compound  symmetry  case  measured  method  mean atomic volume [Å3/atom]
rhodochrosite (manganese carbonate)  R-3c  spins alternating (10-10) planes  MnCO3 (R-3c): volume = 10.32 Å³/atom (diffraction)  GGA-PBE  10.6
Nb4C3Si  P6_3/mmc  -3% uniaxial strain along [0001]  -  r2SCAN meta-GGA  12.4
MnVP2  Pmn2_1  -1% uniaxial strain along [100]  -  AM05  11.9
SnGeSi2O8  Cmmm  +1.6% biaxial strain in the (001) plane  -  GGA-PBE  9.8
Sn2Ge2SSe3  Pm  -1.5% biaxial strain in the (001) plane  -  r²SCAN+rVV10  24.3
AlGa3P4  R3m  -  -  GGA-PBEsol  20.2
InGa2Al2As5  R3m  -  -  GFN1-xTB (tight binding)  23.3
PbHgTe2  R-3m  at 1 GPa  -  GGA-PBEsol  29.5
K2Sn2PSb  P3m1  -  -  GGA-PBE  34.1
La2ScGaO6  P4/mmm  -  -  SevenNet-l3i5 (machine-learned potential)  12.7
Sb  Pm-3m  -  volume = 31.55 Å³/atom (diffraction)  DFT-LDA  28.4
TiMoSi4  Amm2  -  -  GGA-PBEsol  13.8
zinc tin nitride (ZnSnN2)  R3m  -  -  rev-vdW-DF2  14.2
MgGeV2O8  Amm2  -  -  PET-OMat-S (machine-learned potential)  11.9
Hf2ZrTiO8  P-42m  +0.75% uniaxial strain along [100]  -  GGA-PBEsol  10.6
MoAl  Cmmm  -  -  GGA-PBEsol  15.0
C  Fd-3m  -  volume = 5.67 Å³/atom (293 K, diffraction)  PBE+D4  5.7
HfWSe5  I4mm  at 2 GPa  -  PET-OMat-S (machine-learned potential)  38.7
gallium(II) sulfide (GaS)  Fm-3m  -  GaS (P63/mmc): volume = 21.57 Å³/atom (diffraction)  PBE+D3(BJ)  17.6
wurtzite SiGe  P6_3mc  -1.2% biaxial strain in the (11-20) plane  -  Tersoff (force field)  20.9
CsLaTi2S6  P-6m2  at 1.5 GPa  -  PW91  22.0
BaPbZrNbO6  P4mm  -  -  DFT-LDA  13.7
SnPb2SeTe2  P-3m1  +1.2% uniaxial strain along [11-20]  -  r2SCAN meta-GGA  32.3
Sn2ZnH6  I4/mmm  -  -  GGA-PBEsol  10.6
MgHfSi2O7  C2  -1.2% biaxial strain in the (010) plane  -  GGA-PBE  11.6
CdSnO2  P4mm  at 2 GPa  -  SevenNet-l3i5+D3(BJ) (machine-learned potential)  15.1
SrHfP6  Cm  -  -  GGA-PBE  20.2
Gd2GaAl2  Fdd2  -  -  PBE+U  22.9
L12 Fe3Ga  Pm-3m  spins ferromagnetic  Fe3Ga (Pm-3m): volume = 12.45 Å³/atom (diffraction)  DFT-LDA  11.2
GeSi2N4  Pm  -3.6% biaxial strain in the (100) plane  -  PET-OMAD-S (machine-learned potential)  10.6
gamma-copper(I) bromide  F-43m  -  volume = 23.03 Å³/atom (diffraction)  GFN1-xTB (tight binding)  24.5
ScN  P63/mmc  started as NiAs type  ScN (Fm-3m): volume = 11.46 Å³/atom (diffraction)  MACE-MPA-0 (machine-learned potential)  12.0